LAK predicts that WFe₂Al [#139] has an average volume per atom of 13.8 Å^3/atom.

GFN1-xTB (tight binding) predicts that Pb₄SeTe₃ [#166] has an average volume per atom of 29.0 Å^3/atom.

MACE-MPA-0 (machine-learned potential) gives MgCd2HgTe4 [Cm] an average volume per atom of 36.4 Å^3/atom.

PET-OMAD-S+D3(BJ) (machine-learned potential) gives InB₇N₈ [#38] an average volume per atom of 9.9 Å^3/atom.

PBE gives niobium phosphide [#109] an average volume per atom of 16.0 Å^3/atom.

PBEsol gives BaSrZr₂O₆ [#44] (at 20 GPa) an average volume per atom of 12.8 Å^3/atom.

PET-MAD-S 1.6 (machine-learned potential) predicts that Ba₂SrTi₃O₉ [#65] (at 20 GPa) has an average volume per atom of 11.3 Å^3/atom.

When unstrained MnCoGa2 (Fm-3m) is measured, the volume is 12.47 Å³/atom (diffraction). PBEsol predicts that MnCoGa2 [I4/mmm] (-1.5% uniaxial strain along [001]) has an average volume per atom of 12.4 Å^3/atom.

PBE+D3(BJ) predicts that Hf₄SSe₆Te [#6] has an average volume per atom of 24.5 Å^3/atom.

PBEsol predicts that Cu₂ZrSiO₆ [#146] has an average volume per atom of 9.9 Å^3/atom.

PBEsol predicts that Ta3VO10 [Amm2] has an average volume per atom of 16.4 Å^3/atom.

Experiment gives unstrained ZnSiO3 (C2/c) a volume of 11.05 Å³/atom (diffraction). rigid-ion Morse (force field) gives zinc metasilicate [#155] (+1% biaxial strain in the (0001) plane) an average volume per atom of 9.1 Å^3/atom.

PET-OMat-S (machine-learned potential) gives Ti₅C₂N₃ [#12] an average volume per atom of 9.8 Å^3/atom.

PET-OMat-S (machine-learned potential) predicts that Pb₅STe₄ [#139] (-0.75% biaxial strain in the (001) plane) has an average volume per atom of 33.4 Å^3/atom.

rev-vdW-DF2 predicts that VReSe₄ [#187] (at 6 GPa) has an average volume per atom of 17.8 Å^3/atom.

PET-OMat-S (machine-learned potential) predicts that Li₃Fe₃PdO₈ [#166] has an average volume per atom of 10.2 Å^3/atom.